Computed values

compound	symmetry	system	method	remark	result	lab value
CdSnTeO6	P312, no. 149	-	a calculation of effective masses (r2SCAN on HSE06's structure, without spin-orbit coupling)	or more	vertical energy gap from the conduction band edge to the next band up 5.00 eV; minimum interband spacing to the next-higher band over near-edge electron states 5.00 eV	-
TcBe3	Pm-3m, no. 221	-	DFT (PBE)	-	formation energy per atom -0.2 eV atom⁻¹	-
Ca3CoScO6	R-3c, no. 167	-	r2SCAN, harmonic	-	r²SCAN average force constant of calcium 131 N/m	-
K3Ta3O6(BO3)2	P-62m, no. 189	-	r2SCAN meta-GGA	-	static k value 41	-
Na2SnTeO6	R-3	-	HSE06 hybrid DFT	-	calculated minimum vertical gap between the valence and conduction bands 2.86 eV; density 5.61 g/cm3; energy above the lowest-energy combination of other phases 72 meV per atom	-
CsPbF3	R3c, no. 161	-	HSE06 hybrid DFT	-	total magnetic moment per atom 0.0 μB/atom	-
Li5Lu3Pd8	Pm-3m, no. 221	-	a learned potential, quasi-harmonic to first order, on a structure that the potential relaxed and DFT didn't	-	average linear thermal expansion coefficient at 300 K (machine-learning potential) 15.2 10⁻⁶/K; linear thermal expansivity α averaged over 300–1000 K with a machine-learned force field 16.1 10⁻⁶/K; mean Grüneisen constant at 300 K using a machine-learned force field 1.71; thermal pressure coefficient at 300 K from a machine-learning potential 4.10 MPa/K; αa(300 K) from a machine-learned interatomic potential 15.2 10⁻⁶/K; b-axis CTE at 300 K (ML potential) 15.2 10⁻⁶/K	-
AcRhF6	R-3, no. 148	-	r2SCAN meta-GGA	-	total magnetic moment per atom 0.0 μB/atom	-
NaPd3H2	Cmmm, no. 65	-	DFT (PBEsol)	-	ωln 14.8 meV; λL (clean limit) 50 nm; intrinsic coherence length ξ0 4322 nm; λep⟨(ħω)²⟩ 1299 meV²	-
CsKCO3	P6_3/mmc, no. 194	-	r2SCAN meta-GGA	-	density 3.64 g/cm3; energy above the lowest-energy combination of other phases -2 meV per atom; cohesion energy 4.84 eV atom⁻¹	-
InTiTaN4	Ima2, no. 46	-	r2SCAN, of the electrons alone, at long wavelengths	-	index of refraction 3.108; optical anisotropy Δn 0.182	-
LiVO3	C2/m, no. 12	-	HSE06 hybrid DFT	-	calculated minimum vertical gap between the valence and conduction bands 4.17 eV	LiVO3 (C2/c): band gap = 3.1 eV (powder, 295 K, diffuse reflectance)
NbSe2Br2	C2/m, no. 12	-	optB86b-vdW	-	density 5.32 g/cm3; energy above the lowest-energy combination of other phases -16 meV per atom	-
ordered Hf0.5Ti0.5Cl2	Cm, no. 8	-	r2SCAN+D4	-	total magnetic moment per atom 0.0 μB/atom	-
TaVH3	Cmme	compare: mixture	RPBE against the same mixture	-	ΔE_RPBE vs. competing-phase mixture 59 meV per atom	-
BaLa2S4	I-42d, no. 122	-	r2SCAN meta-GGA	-	total magnetic moment per atom 0.0 μB/atom	-